formula, space group, theory, result, measured
C₈H₂₆Br₆O₄S₄Te, P-1, r2SCAN shifted to the HSE06 gap with spin–orbit coupling, long-wavelength index of refraction 1.93; electronic dielectric constant 3.73; index of refraction n for 589 nm light 2.05; long-wavelength Δn 0.035; Δn(589 nm) 0.042; V_d 7.9, -
Na₂UZrN₄, P2/m, r2SCAN shifted to the HSE06 gap, long-wavelength index of refraction 2.57; electronic dielectric constant 6.62; index of refraction n for 589 nm light 2.80; long-wavelength Δn 0.622; Δn(589 nm) 0.785; photon energy at which the direct absorption coefficient reaches 1 μm⁻¹ 2.44 eV, -
GaVMoO₆, P4₂nm, r2SCAN+U shifted to the HSE06 gap, long-wavelength index of refraction 2.58; electronic dielectric constant 6.65; index of refraction n for 589 nm light 2.89; long-wavelength Δn 0.016; Δn(589 nm) 0.052; photon energy at which the direct absorption coefficient reaches 1 μm⁻¹ 2.04 eV, -
KCaIBr₂, Cmcm, r2SCAN+rVV10 shifted to the HSE06 gap, long-wavelength index of refraction 1.80; electronic dielectric constant 3.23; index of refraction n for 589 nm light 1.83; long-wavelength Δn 0.029; Δn(589 nm) 0.034; V_d 31, -
Sr₂NiUO₆, P2₁/c, r2SCAN+U shifted to the HSE06 gap, long-wavelength index of refraction 2.06; electronic dielectric constant 4.25; index of refraction n for 589 nm light 2.12; long-wavelength Δn 0.013; Δn(589 nm) 0.014; V_d 26, -
NaCl-type CsBr, -, r2SCAN+rVV10 shifted to the HSE06 gap, long-wavelength index of refraction 1.62; electronic dielectric constant 2.62; index of refraction n for 589 nm light 1.64; V_d 38; photon energy at which the direct absorption coefficient reaches 1 μm⁻¹ 5.58 eV; calculated absorption edge offset above E_g 0.01 eV, "CsBr (Pm-3m): refractive index 1.709 (at 500 nm, 300 K), electronic permittivity 2.83 (low temperature)"
PdZrSe₂, P2₁/c, r2SCAN+rVV10 shifted to the HSE06 gap, long-wavelength index of refraction 3.59; electronic dielectric constant 12.9; index of refraction n for 589 nm light 3.94; long-wavelength Δn 0.939; Δn(589 nm) 1.082; photon energy at which the direct absorption coefficient reaches 1 μm⁻¹ 0.70 eV, -
Sr₃CdPtO₆, R-3c, r2SCAN shifted to the HSE06 gap, long-wavelength index of refraction 2.08; electronic dielectric constant 4.34; index of refraction n for 589 nm light 2.14; long-wavelength Δn 0.097; Δn(589 nm) 0.110; V_d 26, -
Au₂Al₂Se₃S, C2, r2SCAN shifted to the HSE06 gap, long-wavelength index of refraction 2.59; electronic dielectric constant 6.70; index of refraction n for 589 nm light 2.77; long-wavelength Δn 0.085; Δn(589 nm) 0.075; V_d 11, -
La2PoO2, I4/mmm, r2SCAN shifted to the HSE06 gap with spin–orbit coupling, long-wavelength index of refraction 2.64; electronic dielectric constant 6.99; index of refraction n for 589 nm light 3.04; long-wavelength Δn 0.215; Δn(589 nm) 0.472; photon energy at which the direct absorption coefficient reaches 1 μm⁻¹ 1.93 eV, -
Sr₂Cu₂ZnO₂Se₂, I4/mmm, r2SCAN shifted to the HSE06 gap, long-wavelength index of refraction 2.46; electronic dielectric constant 6.04; index of refraction n for 589 nm light 2.66; long-wavelength Δn 0.024; Δn(589 nm) 0.007; photon energy at which the direct absorption coefficient reaches 1 μm⁻¹ 2.02 eV, -
ThSe₂Br₂, C2/m, r2SCAN+rVV10 shifted to the HSE06 gap, long-wavelength index of refraction 2.22; electronic dielectric constant 4.92; index of refraction n for 589 nm light 2.33; long-wavelength Δn 0.238; Δn(589 nm) 0.291; photon energy at which the direct absorption coefficient reaches 1 μm⁻¹ 2.80 eV, -
C₆H₆As₂Cl₄N₂, P-1, r2SCAN+rVV10 shifted to the HSE06 gap, long-wavelength index of refraction 1.91; electronic dielectric constant 3.63; index of refraction n for 589 nm light 1.97; long-wavelength Δn 0.206; Δn(589 nm) 0.238; V_d 20, -
LiPuSn2Se4, P2/m, r2SCAN+rVV10 shifted to the HSE06 gap, long-wavelength index of refraction 3.23; electronic dielectric constant 10.4; index of refraction n for 589 nm light 3.50; long-wavelength Δn 0.168; Δn(589 nm) 0.292; photon energy at which the direct absorption coefficient reaches 1 μm⁻¹ 1.32 eV, -
C14H14O3, P21, r2SCAN+rVV10 shifted to the HSE06 gap, long-wavelength index of refraction 1.79; electronic dielectric constant 3.19; index of refraction n for 589 nm light 1.85; long-wavelength Δn 0.394; Δn(589 nm) 0.477; V_d 15, -
YPSe2S2, P-1, r2SCAN+rVV10 shifted to the HSE06 gap, long-wavelength index of refraction 2.45; electronic dielectric constant 5.99; index of refraction n for 589 nm light 2.60; long-wavelength Δn 0.161; Δn(589 nm) 0.182; photon energy at which the direct absorption coefficient reaches 1 μm⁻¹ 3.01 eV, -
orthorhombic LaTiO₃, -, r2SCAN+U shifted to the HSE06 gap, long-wavelength index of refraction 2.32; electronic dielectric constant 5.39; index of refraction n for 589 nm light 2.70; long-wavelength Δn 0.099; Δn(589 nm) 0.427; photon energy at which the direct absorption coefficient reaches 1 μm⁻¹ 2.06 eV, -
RuHCl₆, C2/m, r2SCAN+rVV10 shifted to the HSE06 gap, long-wavelength index of refraction 2.52; electronic dielectric constant 6.37; index of refraction n for 589 nm light 3.48; long-wavelength Δn 0.453; Δn(589 nm) 1.463; photon energy at which the direct absorption coefficient reaches 1 μm⁻¹ 1.69 eV, -
Na3Ca2OsO6, C2/m, r2SCAN shifted to the HSE06 gap, long-wavelength index of refraction 1.93; electronic dielectric constant 3.72; index of refraction n for 589 nm light 1.99; long-wavelength Δn 0.050; Δn(589 nm) 0.050; V_d 16, -
UHSe₂, R3m, r2SCAN+rVV10 shifted to the HSE06 gap, long-wavelength index of refraction 3.16; electronic dielectric constant 10.0; index of refraction n for 589 nm light 3.10; long-wavelength Δn 0.561; Δn(589 nm) 0.074; photon energy at which the direct absorption coefficient reaches 1 μm⁻¹ 1.89 eV, -
GaP, -, r2SCAN shifted to the HSE06 gap, long-wavelength index of refraction 2.97; electronic dielectric constant 8.84; index of refraction n for 589 nm light 3.24; photon energy at which the direct absorption coefficient reaches 1 μm⁻¹ 2.84 eV; calculated absorption edge offset above E_g 0.58 eV; photon energy at which the direct absorption coefficient reaches 10 μm⁻¹ 3.56 eV, "refractive index 3.31 (typical value), electronic permittivity 9.04 (zincblende)"
C₈H₉NO₃, P-1, r2SCAN+rVV10 shifted to the HSE06 gap, long-wavelength index of refraction 1.79; electronic dielectric constant 3.20; index of refraction n for 589 nm light 1.86; long-wavelength Δn 0.451; Δn(589 nm) 0.573; V_d 12, -
K₃Dy₂YO₆, C2/m, r2SCAN shifted to the HSE06 gap, long-wavelength index of refraction 1.80; electronic dielectric constant 3.25; index of refraction n for 589 nm light 1.83; long-wavelength Δn 0.070; Δn(589 nm) 0.076; V_d 43, -
RbZnNpTe₃, Cmcm, r2SCAN+rVV10 shifted to the HSE06 gap, long-wavelength index of refraction 2.58; electronic dielectric constant 6.68; index of refraction n for 589 nm light 2.61; long-wavelength Δn 0.332; Δn(589 nm) 0.528; photon energy at which the direct absorption coefficient reaches 1 μm⁻¹ 1.63 eV, -
K₂LiMnCl₅, Cmc2₁, r2SCAN+U+rVV10 shifted to the HSE06 gap, long-wavelength index of refraction 1.66; electronic dielectric constant 2.76; index of refraction n for 589 nm light 1.68; long-wavelength Δn 0.008; Δn(589 nm) 0.008; V_d 46, -
K₂RuO₂F₄, C2/m, r2SCAN shifted to the HSE06 gap, long-wavelength index of refraction 1.85; electronic dielectric constant 3.41; index of refraction n for 589 nm light 1.91; long-wavelength Δn 0.661; Δn(589 nm) 0.763; photon energy at which the direct absorption coefficient reaches 1 μm⁻¹ 3.17 eV, -
Na2TlBiCl6, R3, r2SCAN shifted to the HSE06 gap with spin–orbit coupling, long-wavelength index of refraction 1.93; electronic dielectric constant 3.71; index of refraction n for 589 nm light 2.01; long-wavelength Δn 0.015; Δn(589 nm) 0.017; V_d 14, -
MnTeS, F-43m, r2SCAN shifted to the HSE06 gap, long-wavelength index of refraction 4.62; electronic dielectric constant 21.4; index of refraction n for 589 nm light 3.34; photon energy at which the direct absorption coefficient reaches 1 μm⁻¹ 0.77 eV; calculated absorption edge offset above E_g 0.40 eV; photon energy at which the direct absorption coefficient reaches 10 μm⁻¹ 0.93 eV, -
HfTa(AsO₄)₃, R3c, r2SCAN shifted to the HSE06 gap, long-wavelength index of refraction 1.71; electronic dielectric constant 2.91; index of refraction n for 589 nm light 1.73; long-wavelength Δn 0.001; Δn(589 nm) 0.001; V_d 41, -
quadruple perovskite Cs₄Bi₂CdCl₁₂, -, r2SCAN shifted to the HSE06 gap with spin–orbit coupling, long-wavelength index of refraction 1.86; electronic dielectric constant 3.45; index of refraction n for 589 nm light 1.93; long-wavelength Δn 0.005; Δn(589 nm) 0.006; V_d 15, -
LaInOSe₂, Aem2, r2SCAN shifted to the HSE06 gap, long-wavelength index of refraction 2.65; electronic dielectric constant 7.04; index of refraction n for 589 nm light 2.98; long-wavelength Δn 0.163; Δn(589 nm) 0.156; photon energy at which the direct absorption coefficient reaches 1 μm⁻¹ 2.10 eV, -
LiCaI₃, P2₁/m, r2SCAN+rVV10 shifted to the HSE06 gap, long-wavelength index of refraction 1.88; electronic dielectric constant 3.55; index of refraction n for 589 nm light 1.93; long-wavelength Δn 0.017; Δn(589 nm) 0.020; V_d 26, -